Simulation summary

GGA-PBEsol predicts that TiVC2 (P4/mmm) has a V/N of 9 Å³/atom.

PBE0@PBE gives RbAuSe (No. 63) (shear strain of +4.5% between the [001] and [010] directions) a calculated Eg (direct) of 3.519 eV.

DFT-LDA predicts that LiBiHf2O6 (No. 123) has a calculated band-gap energy of 1.8 eV.

WC gives TiIn (No. 123) an elastic Debye temperature θD of 356.9 K.

GGA-PBEsol predicts that Co3Cu2 (No. 12) (+1.6% biaxial strain in (100), no Poisson relaxation) has a total magnetic moment per atom of 1.0 Bohr magnetons per atom.

GGA-PBEsol gives PdPtTe2Se2 (No. 10) a V/N of 22 Å³/atom.

TPSS gives RuVO4 (No. 65) ((001) plane strained biaxially by +1%) a density of states within about 0.2 eV of the Fermi energy of 0.524 states/eV per atom.

PBE0@PBE gives high tridymite (SiO2) (+1.2% uniaxial strain parallel to [11-20]) a calculated band-gap energy of 8.0 eV. Experimentally, unstrained SiO2 (phase not stated) has a band gap of 9.0 eV (300 K).

PET-OMAD-S+D3(BJ) (machine-learned potential) predicts that SrHF (No. 216) ((001) plane strained biaxially by -0.75%) has a V/N of 15 Å³/atom.

rVV10 gives PtS2 (P-3m1) (remark: without LO-TO splitting) a highest Γ-point phonon frequency of 318 cm^-1. In experiments on PtS2 (P-3m1), the highest zone-centre phonon is 343 cm⁻¹ (film, Raman).

PBE0@PBE predicts that NaMgBO3 (No. 15) has a calculated Eg (direct) of 6.379 eV.

r²SCAN predicts that CoVSi2 (No. 47) has a density of states within about 0.2 eV of the Fermi energy of 0.742 states/eV per atom, a mean Fermi velocity ⟨vF⟩ of 2.411 10⁵ m/s, a G_VRH of 38.18 GPa and a Hill-averaged Young's modulus of 108.0 GPa.